{"compound": "CsCl-type CoGa", "method": "LDA", "volume [Å³ per atom]": 11.2, "measured": "volume 11.92 Å³/atom (diffraction)"}
{"compound": "Ag3PS4", "space_group": "I-42m", "method": "PBEsol", "volume [Å³ per atom]": 20.8, "measured": "Ag3PS4 (Pmn21): volume 21.32 Å³/atom (diffraction)"}
{"compound": "CdHg2Zn2Se5", "space_group": "R3m", "method": "PET-OMat-S (machine-learned potential)", "volume [Å³ per atom]": 27.7}
{"compound": "Ba2FNiO3", "space_group": "P4/nmm", "method": "r²SCAN", "volume [Å³ per atom]": 15.3}
{"compound": "BiCa2HfO6", "space_group": "R3", "method": "r²SCAN", "volume [Å³ per atom]": 14.0}
{"compound": "octafluoronaphthalene (C10F8)", "system": "+1.6% uniaxial strain along [010]", "method": "r2SCAN+D3(BJ)", "volume [Å³ per atom]": 12.0, "measured": "unstrained C10F8 (P21/c): volume 11.76 Å³/atom (100 K, diffraction)"}
{"compound": "AlCoRu", "space_group": "Cmcm", "method": "MACE-MPA-0 (machine-learned potential)", "volume [Å³ per atom]": 13.0}
{"compound": "C3H7PO2", "space_group": "P-1", "method": "rVV10", "volume [Å³ per atom]": 10.1}
{"compound": "BiS3Sc", "space_group": "R3c", "system": "+1% biaxial strain in the (0001) plane", "method": "PET-OMAD-S (machine-learned potential)", "volume [Å³ per atom]": 23.6}
{"compound": "N2OZr2", "space_group": "I4/mmm", "method": "MS0", "volume [Å³ per atom]": 17.7}
{"compound": "AuBa4Pt", "space_group": "C2/m", "method": "PBEsol", "volume [Å³ per atom]": 44.9}
{"compound": "Hf3N4Sc2", "space_group": "P-3m1", "method": "PET-OMat-S (machine-learned potential)", "volume [Å³ per atom]": 12.9}
{"compound": "In3AuAl3Ge2", "space_group": "P-62m", "system": "-1.2% biaxial strain in the (10-10) plane", "method": "HSE06", "volume [Å³ per atom]": 19.9}
{"compound": "B2BaGa2S7", "space_group": "R32", "method": "TM", "volume [Å³ per atom]": 27.8}
{"compound": "Hf3Se3Te5Zr", "space_group": "P3m1", "system": "at 4 GPa", "method": "optPBE-vdW", "volume [Å³ per atom]": 26.6}
{"compound": "Pt7Si", "space_group": "Fm-3m", "method": "OFR2", "volume [Å³ per atom]": 14.8}